Simulation summary

- monoclinic ordered Hf₀.₅Ti₀.₅O₂ (Pc), (0 1 0)-oriented surface, film thickness 14.2 Å: GGA-PBE theoretical band gap 2.67 eV; vs measured: Hf0.5Ti0.5O2 (orthorhombic, Pbcn): optical gap 3.42 eV (film, annealed, indirect allowed transition, XPS Hf:Ti 0.38:0.62, optical absorption)
- LaCuO3 (R-3c): GGA-PBEsol theoretical band gap 0.00 eV
- Y2SiGeO7 (Cm): GW (G0W0 from PBE) theoretical band gap 6.68 eV
- orthorhombic BAs (Fmm2), freestanding sheet, 3 ML: HSE theoretical band gap 0.72 eV; vs measured: bulk BAs (F-43m): band gap 1.8 eV (approximate value)
- trigonal In₂AlP₂As (P3m1): HSE06@PBE theoretical band gap 1.13 eV
- trigonal ordered Mg₀.₂₅Zn₀.₇₅O (P3m1), (112̄0)-oriented surface, film thickness 4.8 Å: DFT-LDA theoretical band gap 1.86 eV; vs measured: Mg0.25Zn0.75O (alloy, wurtzite, P63mc): band gap 3.8 eV (film, 300 K, optical absorption)
- rhombohedral Bi₂Te₃ (R3̄m): HSE theoretical band gap 0.55 eV; vs measured: band gap 0.13 eV (trigonal)
- monoclinic Y₅Ru₂ (C2/c), (0 0 1)-oriented surface, film thickness 10.7 Å: GGA-PBEsol theoretical band gap 0.00 eV
- trigonal Al₂NP (P3m1), (112̄0)-oriented surface, film thickness 5.2 Å: GGA-PBE theoretical band gap 1.44 eV
- monoclinic In₃PAsSb (Cm), (0 1 0)-oriented surface, film thickness 4.4 Å: HSE theoretical band gap 2.20 eV
- rhombohedral ordered Hf₁.₅Zr₁.₅N₄ (R3̄m): HSE theoretical band gap 1.72 eV
- m-HfO₂, (0 1 0)-oriented surface, film thickness 5.2 Å: HSE03 theoretical band gap 2.88 eV; vs measured: bulk HfO2 (P21/c): band gap 5.9 eV
- orthorhombic BaCl₂, (0 1 0)-oriented surface, film thickness 7.1 Å: HSE06@PBE theoretical band gap 6.55 eV
- rhombohedral ordered GaP₀.₅As₀.₂₅Sb₀.₂₅ (R3m), (112̄0)-oriented surface, film thickness 6.1 Å: PBE+D3 theoretical band gap 0.31 eV
- bcc Fe (Im3̄m), (1 1 0)-oriented surface, film thickness 22.0 Å: DFT-LDA theoretical band gap 0.00 eV; vs measured: bulk Fe (Im-3m): band gap 0 eV (a metal, no gap)
- ZnTe, (110) film, about 9 Å thick, with O for the outermost Te: GGA-PBE theoretical band gap 0.00 eV
- rhombohedral ordered Ge₀.₂₅Si₀.₇₅ (R3m), (112̄0)-oriented surface, 7.8 Å thick hydrogen-passivated film: DFT-LDA theoretical band gap 1.09 eV
- monoclinic ordered CdS₀.₅Te₀.₂₅Se₀.₂₅ (Pm): PBEsol+D3(BJ) theoretical band gap 0.15 eV
- SnGeSeTe (R3m), (11-20) surface, 4.2 Å film: GGA-PBEsol theoretical band gap 0.77 eV
- ZnHgTe2 (R3m), (11-20) surface, 6.8 Å film: PBEsol+D3(BJ) theoretical band gap 1.08 eV
- monoclinic ordered Sn₀.₄Ge₀.₆Se₀.₂Te₀.₈ (Cm): HSE theoretical band gap 0.32 eV
- trigonal In₂AlNP₂ (P3m1), (112̄0)-oriented surface, film thickness 7.7 Å: GGA-PBEsol theoretical band gap 0.92 eV
- La2TaNbO8 (P2): HSE theoretical band gap 5.01 eV
- rock-salt ZnO: HSE theoretical band gap 2.74 eV; vs measured: ZnO (P63mc): band gap 3.4 eV
- HfTi4N5 (Immm): DFT-LDA theoretical band gap 0.00 eV
- hexagonal ScGa₃C₃ (P6̄m2), (112̄0)-oriented surface, film thickness 8.6 Å: DFT-LDA theoretical band gap 0.25 eV
- vacancy-ordered double perovskite K₂TiCl₆ (Fm3̄m): GW (G0W0 from PBE) theoretical band gap 4.62 eV
- Ni2TaCo6Al3 (Pmm2): GGA-PBEsol theoretical band gap 0.00 eV
- C14 ZrAl₂ (P6₃/mmc), (101̄0)-oriented surface, film thickness 4.6 Å: r²SCAN theoretical band gap 0.00 eV; vs measured: bulk ZrAl2 (P63/mmc): band gap 0 eV (a metal, no gap)
- rhombohedral PdPtSTe (R3m): DFT-LDA theoretical band gap 0.00 eV
- tetragonal MgScInC₂ (P4̄m2): HSEsol theoretical band gap 1.71 eV
- open-framework Si (Si24): HSE theoretical band gap 1.03 eV; vs measured: band gap 1.3 eV (open-framework Si24, quasidirect)